Simulation summary

According to HSE, hexagonal Ta2Ti3N5 in P-6m2, hexagonal has a density of states within about 0.2 eV of the Fermi energy of 0.137 states/eV per atom, a spin polarization near EF of -75.45 % and a largest atomic spin magnetic moment of 0.635 μ_B.
According to PBEsol+D3(BJ), rhombohedral AgLi4NBr2 in R-3m, rhombohedral has a formation energy per atom of -0.87 eV per atom.
According to DFT-LDA, tetragonal Zr2AuZn in I4/mmm, tetragonal has a density of states within about 0.2 eV of the Fermi energy of 0.819 states/eV per atom and an average Fermi velocity of 5.136 10⁵ m/s.
According to PBEsol+SOC, cubic Sc2IrAg in Fm-3m, cubic (on the lattice of Sc2IrCu) has a density of states within about 0.2 eV of the Fermi energy of 0.542 states/eV per atom.
At the r²SCAN level, orthorhombic Ga4InSb5 in Imm2, orthorhombic (remark: doubtful: the gap is so narrow that the bands may be inverted) shows an effective mass of electrons of 0.02 m₀.
At the OFR2 level, RuRh5 in Cmmm shows a calculated band-gap energy of 0.00 eV.
At the PET-MAD-S 1.6 (machine-learned potential) level, rhombohedral CaIn2PbCl6 in R3, rhombohedral shows a formation energy per atom of -1.61 eV per atom.
According to r²SCAN, tetragonal Cd2GeSe4 in I-42m, tetragonal (+0.8% biaxial strain in the (001) plane) has a lattice constant a of 6.215 Å, a c lattice constant of 10.46 Å, a ρ of 5.042 g/cc, a mean NN distance of 2.452 Å, a minimum distance from Se to its nearest neighbors of 2.367 Å and a maximum distance from Se to its first-shell neighbors of 2.662 Å.
At the GAM level, scheelite-type LuVO4 in I41/a shows a calculated band-gap energy of 2.50 eV. As measured, LuVO4 (I41/amd) has a band gap of 3.87 eV (luminescence excitation spectra).
At the vdW-DF-cx level, tetragonal Sc2HfAu in P4/mmm, tetragonal shows a density of states within about 0.2 eV of the Fermi energy of 1.105 states/eV per atom and an average Fermi velocity of 2.790 10⁵ m/s.
At the r²SCAN level, trigonal Sn2CdS2Se in P3m1, trigonal shows an atomic volume of 24.2 Å³ per atom.
At the GGA-PBEsol level, cubic Ti6GaSb in Pm-3, cubic shows a ν (Hill average) of 0.320, a polycrystalline longitudinal elastic wave velocity vl of 5.694 km s⁻¹, a vt (polycrystal) of 2.927 km s⁻¹ and an elastic-constant Debye temperature TD of 383.9 K.
According to EV93, triclinic P2Te2SeS in P-1, triclinic (remark: doubtful) has an effective mass of electrons of 0.41 m₀.
According to optB86b-vdW, rhombohedral PtNi in R-3m, rhombohedral (-1% biaxial strain in the (11-20) plane) has a density of states within about 0.2 eV of the Fermi energy of 1.491 states/eV per atom, an average Fermi velocity of 3.252 10⁵ m/s, a spin polarization near EF of -60.88 % and a largest atomic spin magnetic moment of 0.741 μ_B. In the lab, unstrained Ni0.5Pt0.5 (alloy, Fm-3m) shows an ordered moment of 0.28 μB (for Ni, magnetic diffuse neutron scattering).
At the DD-PBE0 level, trigonal BaMg2P2 in P-3m1, trigonal shows a calculated band-gap energy of 1.75 eV.
At the GGA-PBEsol level, orthorhombic InBP2 in Pmc21, orthorhombic shows a lowest optical-branch frequency at the BZ center (negative for an imaginary mode) of 37.76 1/cm.
At the HSE12s level, monoclinic Nb2CoIr3 in C2/m, monoclinic (remark: doubtful) shows an atomic volume of 15.2 Å³ per atom.
According to HSE, trigonal LaCu2InO4 in P-3m1, trigonal (-1.5% biaxial strain in the (0001) plane) has a relative change in the (0001) interplanar spacing of 1.051 %.
At the HISS level, In2GaAsSb2 in P-4m2 (at 2 GPa) shows an atomic volume of 29.2 Å³ per atom.
According to SOGGA, CoCu2Sn2 in P-6m2 has an atomic volume of 15.7 Å³ per atom.
According to HSE, monoclinic Sc4TeSe5 in C2, monoclinic has an atomic volume of 25.2 Å³ per atom.
At the PET-MAD-S 1.6 (machine-learned potential) level, orthorhombic Nb4AsP3 in Pmm2, orthorhombic (-4.5% biaxial strain in the (001) plane, other dimensions held) shows an energy difference ΔE with respect to the unstrained lattice of 95.08 meV atom⁻¹ and a ⟨σ∥⟩ (tension positive) of -22.94 GPa.
According to AM05, monoclinic Y2PdSn3 in Cm, monoclinic has a density of states within about 0.2 eV of the Fermi energy of 0.610 states/eV per atom.
At the r²SCAN+D3(BJ) level, trigonal Hf2S2SeTe in P3m1, trigonal shows a formation energy per atom of -1.55 eV per atom.